First-principles data

Cu2CdSnO4 [C2/m] (-2.4% biaxial strain in the (100) plane) was studied in PBEsol, where its E_strained − E_unstrained equals 9.413 meV per atom and its direction-averaged in-plane stress σ_ip (positive for tension) equals -4.432 GPa.
Pb4PtRh [Cmme] (+2% uniaxial strain along [100]) was studied in PBE (remark: doubtful), where its density of states within about 0.4 eV of the Fermi energy equals 0.528 states/eV per atom.
Within PBE, Cu2SiP2 [Pmmm] (at 10 GPa) is found to have a calculated band gap E_g of 0.00 eV.
O4TaY [P2_1] (-1% biaxial strain in the (001) plane) was studied in PET-OMat-S+D3(BJ) (machine-learned potential), where its average volume per atom equals 11.7 A^3/atom. Experimentally, unstrained O4TaY (P2/c) has a volume of 12.21 Å³/atom (diffraction).
Within PET-MAD-S 1.6 (machine-learned potential), Zr2AuCuSi4 [P-4m2] (remark: without LO-TO splitting) is found to have a highest optical phonon frequency at Γ of 343 cm-1.
ordered WS1.5Se0.5 [P-3m1] (+1.2% biaxial strain in the (0001) plane) was studied in PBE0@PBE, where its calculated band gap E_g equals 1.75 eV.
GeNi3PtSi3 [Pm] (+3% uniaxial strain along [001]) was studied in SevenNet-l3i5 (machine-learned potential), where its E_strained − E_unstrained equals 3.259 meV per atom and its uniaxial stress (tension positive) equals 2.646 GPa.
Within r²SCAN+D3(BJ)-ATM, SSeSi [P3m1] is found to have a static dielectric constant ε_0 of 11.9.
C2NbSi2Sn [P3m1] was studied in PET-OMAD-S (machine-learned potential), where its average volume per atom equals 14.7 A^3/atom.
fluorite-type O2Sn (on the lattice of ZrO2) was studied in PBE, where its calculated band gap E_g equals 0.47 eV. In experiments on O2Sn (P42/mnm), the band gap is 3.6 eV (n-type).
Within PBEsol, GeTi [P6_3/mmc] (on the lattice of SnGe) (remark: doubtful) is found to have a density of states within about 0.2 eV of the Fermi energy of 0.606 states/eV per atom and a Fermi-surface average of v_F of 2.423 10⁵ m/s.
ordered PtSi0.5Ge0.5 [Pmc2_1] was studied in PBE, where its average volume per atom equals 16.2 A^3/atom.
GaHg [P2_13] (-1% uniaxial strain along [001]) was studied in PBE, where its density of states within about 0.2 eV of the Fermi energy equals 0.447 states/eV per atom and its uniaxial stress (tension positive) equals 0.084 GPa.
alpha-AlAsO4 was studied in r2SCAN, where its calculated smallest direct gap equals 4.510 eV.
Within LDA, 1T-Se2Sn (-0.75% uniaxial strain along [1-100]) is found to have an average volume per atom of 24.4 A^3/atom. In experiments on unstrained Se2Sn (P-3m1), the volume is 25.74 Å³/atom (diffraction).
Co2FePd [I4/mmm] (+1.2% biaxial strain in the (001) plane) was studied in r2SCAN, where its lattice parameter a equals 3.705 angstrom, its c-axis lattice parameter equals 7.236 angstrom, its mass density equals 9.363 g/cc, its average nearest-neighbour interatomic distance equals 2.589 angstrom, its shortest Fe nearest-neighbour distance equals 2.589 angstrom and its maximum first-shell bond length around iron equals 2.620 angstrom.
AlGa4InN6 [P3m1] was studied in PBE0@PBE, where its calculated smallest direct gap equals 2.697 eV.
KMgBi [P4/nmm] was studied in LAK, where its calculated smallest direct gap equals 0.546 eV. Experiment gives it a band gap of 0.02 eV (single crystal, 5.2 K, scanning tunnelling spectroscopy).
Within MACE-MPA-0 (machine-learned potential), In2PSb [P3m1] is found to have an average volume per atom of 31.2 A^3/atom.
Within PBE, CoNaO2 [Pmmn] (+1% uniaxial strain along [001]) is found to have an average volume per atom of 10.7 A^3/atom.
Within PBEsol, AgAuPd2 [Pmm2] is found to have a mass density of 13.75 g/cc, an average nearest-neighbour interatomic distance of 2.786 angstrom, a lattice parameter a of 2.787 angstrom, a b-axis length of 4.637 angstrom, a c-axis lattice parameter of 4.837 angstrom and an average distance from the Pd site to its 12 nearest neighbors of 2.806 angstrom.
Within PBEsol, MnCo6Pt [P4/mmm] (+1.5% biaxial strain in the (100) plane) is found to have a total magnetic moment per atom of 1.32 Bohr magnetons per atom.
cubic AlLaO3 was studied in r2SCAN, where its average electron effective mass equals 0.56 m_0.
INaSiSr2 [P4mm] was studied in PBEsol, where its frequency of the lowest Γ-point optical mode (negative values denote imaginary frequencies) equals 42.22 cm-1.